Computed values

1. Bi₄Pb₄Se₅Te₅ (Pm, monoclinic): r2SCAN+rVV10 volume 31.8 Å3/atom
2. tetragonal CaTiO3 (I4/mcm): PET-OMat-S (machine-learned potential) volume 11.5 Å3/atom; vs lab value: volume 11.76 Å³/atom (298 K, diffraction)
3. NiTa₅ (P6₃/mmc, hexagonal): GGA-PBEsol volume 16.9 Å3/atom
4. CrIr₇ (Fm3̄m, cubic), -1.5% isotropic strain within the (111) plane: r²SCAN (remark: doubtful) volume 13.7 Å3/atom
5. coronene (C₂₄H₁₂), at 6 GPa: rVV10 volume 7.8 Å3/atom; vs lab value: C24H12 (P21/c) at ambient pressure: volume 9.92 Å³/atom (diffraction)
6. GaNiPd₂ (P4/mmm, tetragonal): SCAN volume 13.4 Å3/atom
7. Fe₄Ni₂PdPt (Cmmm, orthorhombic): LDA volume 11.7 Å3/atom
8. Tl2YBiS4 (P2/m): HSE06 volume 26.8 Å3/atom
9. AgLi₃Ni₄Sc₈ (I4/mmm, tetragonal): r²SCAN volume 18.3 Å3/atom
10. Co₂Cr (Pnma, orthorhombic): MACE-MPA-0 (machine-learned potential) volume 10.7 Å3/atom
11. AlPS2 (P2/c): OFR2 volume 18.5 Å3/atom
12. Ni₉TiYZr (R3m, rhombohedral), -2% isotropic strain within the (0001) plane: HSE06 volume 12.7 Å3/atom
13. S₃Se₃Sn₄Zn₂ (C2/m, monoclinic), at 6 GPa: GGA-PBEsol volume 20.6 Å3/atom
14. C14H24Si2 (C2/m): MACE-MPA-0+D3(BJ) (machine-learned potential) volume 10.5 Å3/atom; vs lab value: volume 10.27 Å³/atom (173 K, diffraction)
15. C₆H₆N₂O₂Te (P1̄, triclinic), +2% isotropic strain within the (001) plane: r2SCAN+D3(BJ) volume 11.6 Å3/atom
16. Cd₄HgSSe₄ (R3m, rhombohedral): r²SCAN volume 28.3 Å3/atom
17. Ba₃Ge₂Si₂ (Immm, orthorhombic), at 6 GPa: GGA-PBEsol volume 25.4 Å3/atom
18. RhTi₂ (I4/mmm, tetragonal): LDA volume 14.4 Å3/atom
19. Bi₂S₇Sr₂ (Imma, orthorhombic): r²SCAN volume 26.9 Å3/atom
20. GaGe₂LiRu₄ (P4/mmm, tetragonal): vdW-DF3-opt2 volume 13.2 Å3/atom
21. SrAg2Sn3 (P6/mmm): PET-OMat-S (machine-learned potential) volume 27.2 Å3/atom
22. Mo₂V₃ (R3̄m, rhombohedral), +3% uniaxial strain parallel to [112̄0]: r²SCAN volume 14.2 Å3/atom
23. MoRu6Co (Cmm2), +0.8% uniaxial strain along [010]: GGA-PBEsol volume 13.2 Å3/atom
24. BaRb₂Se₄Sn₂ (C2/m, monoclinic): PET-OMat-S (machine-learned potential) volume 36.2 Å3/atom